VW₂Si₃Ge₃ in Cm was studied in GGA-PBE, where its volume equals 14.3 Å³/atom.
rubidium hexachlorotellurate in Fm-3m was studied in MACE-MPA-0 (machine-learned potential), where its volume equals 33.2 Å³/atom. Experimentally, Rb2TeCl6 (Fm-3m) has a volume of 29.77 Å³/atom (diffraction).
Within GGA-PBEsol, Tl₄Br₃Cl in Pm-3m is found to have a volume of 34.4 Å³/atom.
Within GGA-PBE, SnSi₄C₅ in Cm is found to have a volume of 11.6 Å³/atom.
Within r²SCAN, ZrScAg3Hg3 in Pm is found to have a volume of 19.9 Å³/atom.
Within PET-OMAD-S (machine-learned potential), CoNiGe₂ in Pmc2₁ is found to have a volume of 12.9 Å³/atom.
Pd₃PtGe₂Si₂ in Pm was studied in GGA-PBEsol, where its volume equals 15.3 Å³/atom.
Within PBE+D3+SOC, CsKCl₂ in P4/mmm is found to have a volume of 39.4 Å³/atom.
Within GGA-PBEsol, MnNi₃Ti₂O₈ in R-3m is found to have a volume of 10.3 Å³/atom.
Within GGA-PBEsol, La₄AlGa₃O₁₂ in R-3 is found to have a volume of 11.5 Å³/atom.
PtNi₂ in Immm was studied in vdW-DF-C09, where its volume equals 12.2 Å³/atom.
Within PET-MAD-S 1.6 (machine-learned potential), Ca₄TeSe₃ in Pm-3m is found to have a volume of 27.8 Å³/atom.
CuZr₂Sb₃ in P-4m2 was studied in SCAN, where its volume equals 21.7 Å³/atom. In experiments on CuZr2Sb3 (P-4m2), the volume is 22.51 Å³/atom (diffraction).
Within GGA-PBE, TaNbO₅ in Cm is found to have a volume of 14.2 Å³/atom.
Within PET-MAD-S 1.6+D3(BJ) (machine-learned potential), MoAsBr in R3m is found to have a volume of 20.5 Å³/atom.
Al2TaNbO8 in Cm was studied in MACE-MPA-0 (machine-learned potential), where its volume equals 12.2 Å³/atom.
AlBN₂ in P3m1 was studied in LDA, where its volume equals 8.0 Å³/atom.
Within r²SCAN, Li₄Al₃GaO₈ in P1 is found to have a volume of 10.2 Å³/atom.
Within MACE-MPA-0 (machine-learned potential), Ga₂Al₂As₃P in Pm is found to have a volume of 22.9 Å³/atom.
Within Tersoff (force field), C₄Si in R-3m (remark: doubtful: it relaxed to a cell whose proportions differ from the given one's by over 8%) is found to have a volume of 8.7 Å³/atom.
MgO in Fm-3m was studied in RPBE, where its volume equals 10.1 Å³/atom. Experimentally, it has a volume of 9.34 Å³/atom (296 K, diffraction).
Ag₂BrCl in P4/mmm was studied in r²SCAN, where its volume equals 22.8 Å³/atom.
Rh in Fm-3m was studied in PW91, where its volume equals 14.2 Å³/atom. In experiments on it, the volume is 13.75 Å³/atom (diffraction).
SrEuGe₄ in I-4m2 was studied in PET-OMat-S (machine-learned potential), where its volume equals 25.2 Å³/atom.
RuPtGeSi in P21 was studied in r²SCAN, where its volume equals 14.1 Å³/atom.
Within r²SCAN, zinc-blende aluminum antimonide is found to have a volume of 29.5 Å³/atom. Experimentally, it has a volume of 28.86 Å³/atom (diffraction).
Within PET-OMAD-S (machine-learned potential), B1 indium(III) nitride is found to have a volume of 12.6 Å³/atom. Measurements on InN (P63mc) find a volume of 15.39 Å³/atom (diffraction).
BaSrHfTiO₆ in Cm was studied in MACE-MPA-0 (machine-learned potential), where its volume equals 13.6 Å³/atom.
CoNiF₄ in Cmmm was studied in GGA-PBE, where its volume equals 11.8 Å³/atom.
TiV₃O₈ in P2/m was studied in PET-OMat-S (machine-learned potential), where its volume equals 10.4 Å³/atom.
Within MACE-MPA-0 (machine-learned potential), Hf2TaNbTi4O16 in Imm2 is found to have a volume of 11.7 Å³/atom.
MgZnSe₂ in P3m1 was studied in GGA-PBE, where its volume equals 25.2 Å³/atom.